Computed values

Within rev-vdW-DF2, MoReSe$_{3}$Te (No. 156) is found to have a formation enthalpy of -0.26 eV/atom.
MgZnTi2O6 (R3) (+1% biaxial strain in the (0001) plane) was studied in PET-MAD-S 1.6 (machine-learned potential), where its total energy per atom referenced to zero strain equals 2.531 meV/atom and its half-trace of the in-plane stress tensor (compression negative) equals 3.915 GPa.
ordered PdSi$_{0.25}$Ge$_{0.75}$ (No. 6) was studied in MACE-MPA-0 (machine-learned potential), where its V/N equals 16.0 Å³/atom.
MnP-type PdSi (Pnma) (-0.75% biaxial strain in the (001) plane) was studied in DFT-PBE, where its V/N equals 14.9 Å³/atom. In the lab, unstrained PdSi (Pnma) shows a volume of 14.65 Å³/atom (diffraction).
B2 TaMo was studied in AM05, where its average DOS within approximately ±0.2 eV of the Fermi level equals 0.592 states/eV per atom and its avg. Fermi velocity v$_{F}$ equals 7.976 10⁵ m/s.
Within DFT-PBE, Cu$_{2}$H$_{2}$OS (No. 6) (remark: doubtful: the gap is so narrow that the bands may be crossed or inverted) is found to have a theoretical minimum direct energy gap of 0.019 eV.
Ni (Fm-3m) was studied in SCAN, where its total magnetic moment per atom equals 0.75 Bohr magnetons per atom. Measurements on it find a saturation moment per atom of 0.616 μB (fcc, ground state, T = 0).
rock-salt KCl (No. 225) was studied in PBE0, where its theoretical minimum direct energy gap equals 7.131 eV. Measurements on it find a band gap of 8.4 eV (direct).
ordered Ge$_{1.5}$Si$_{1.5}$N$_{4}$ (No. 174) was studied in DFT-PBEsol, where its V/N equals 11.4 Å³/atom.
Within rigid-ion Morse (force field), ordered Sn$_{0.25}$Ge$_{0.25}$Si$_{0.5}$O$_{2}$ (No. 35) ((100) biaxial strain, ε = +0.8%) is found to have a total energy per atom referenced to zero strain of 1.924 meV/atom and a half-trace of the in-plane stress tensor (compression negative) of 4.104 GPa.
KCrAs$_{2}$S$_{7}$ (No. 5) (under biaxial strain of +2.4% in the (001) plane, other dimensions fixed) was studied in DFT-PBE, where its largest on-site spin moment equals 2.839 Bohr magnetons.
Within DFT-PBE, HgZnSeTe (P3m1) is found to have a bulk modulus B$_{0}$ of 46 GPa.
An atomically thin sheet of TaMoSeTe$_{3}$ was studied in DFT-r2SCAN, where its unit-cell edge length a equals 3.579 Å, its b lattice parameter equals 6.199 Å, its average nearest-neighbor distance ⟨d$_{NN}$⟩ equals 2.659 Å, its height difference Δz between the highest and lowest atoms equals 3.695 Å, its minimum first-shell coordination distance d$_{min}$ of Ta equals 2.537 Å and its largest Ta–ligand distance in the first coordination shell equals 2.793 Å.
Within rev-vdW-DF2, HfSnS$_{3}$Se (No. 156) (ε_[1$\bar{1}$00] = -1.2%, uniaxial) is found to have a hole conductivity effective mass (directional harmonic mean) of 0.310 m0, a total energy per atom referenced to zero strain of 1.252 meV/atom and an axial stress under uniaxial loading (tensile positive) of -1.431 GPa.
Within r²SCAN+D3(BJ), β-Li2SO4 (P21/c) is found to have a V/N of 11.4 Å³/atom. Experimentally, it has a volume of 11.70 Å³/atom (diffraction).
RbHgCl3 (Pm-3m) was studied in DFT-PBE, where its average DOS within approximately ±0.2 eV of the Fermi level equals 0.078 states/eV per atom, its Hill-averaged shear modulus G$_{H}$ equals 9.45 GPa, its polycrystalline Young's modulus (Hill) equals 25.54 GPa, its C$_{11}$ equals 45.92 GPa, its C$_{12}$ equals 20.07 GPa and its C$_{44}$ equals 7.65 GPa.